Simulation summary

KRbHfCl6 in F-43m by DFT (PBE) (remark: doubtful) → hole effective mass (harmonic mean over directions) 1.820 m_e
3R-WS2 in R3m, sheet, 1 layer by hybrid DFT (HSE06) → E_vac − E_VBM 6.06 eV; vs measured: WS2 (R3m): ionisation energy 5.74 eV (film, 1 layer)
Cd2SSe in P3m1, trigonal, (11-20) facet, 8.4 Å thin film by HSE06@PBE → E_vac − E_VBM 6.58 eV
rutile O2Sn in P42/mnm, tetragonal, (001) facet, 8.1 Å thin film by DFT (PBE) → E_vac − E_VBM 6.46 eV; vs measured: O2Sn (P42/mnm): ionisation energy 7.9 eV (valence band maximum relative to vacuum)
CdS3Zn2 in P3m1, trigonal by DFT (PBE) → unit cell dimension a 3.951 Å, unit-cell edge length c 19.58 Å
Al2Ba3Nb2O12Sr in I4mm, tetragonal by DFT (r2SCAN) → volume 12.7 A^3/atom
Fe3Mn3PSb2 in P-6, hexagonal by DFT (PBEsol) (remark: doubtful: it relaxed to a cell whose proportions differ from the given one's by over 8%) → magnetization M 1.35 μB per atom
Br3Cl3HfZr in P31m, trigonal, Se(Cl) defect, with 11.1% selenium by PBE+D3(BJ) → unit cell dimension a 6.591 Å, unit-cell edge length c 6.121 Å, average distance from the impurity site to the 2 nearest atoms 2.554 Å, relative change in volume per atom 0.598 %
Co3Mn3O5S in P31m, trigonal by DFT (PBEsol) (remark: not the ground state) → volume 10.4 A^3/atom
geikielite (MgTiO3) in R-3, (0001) surface, 13.9 Å film by PBE+U (remark: doubtful: it includes the strain energy of another functional's geometry) → surface energy γ 1.06 J/m²
Si3Sn in P2/m, monoclinic by SevenNet-l3i5 (machine-learned potential) → formation energy from the elements 0.13 eV/atom
PdNiSi2 in Pmn21, neutral Si vacancy (site 1 of 2), 32-atom cell by DFT (PBEsol) → average displacement of first-nearest-neighbor atoms away from the defect site -0.013 Å, max. displacement of host atoms 0.168 Å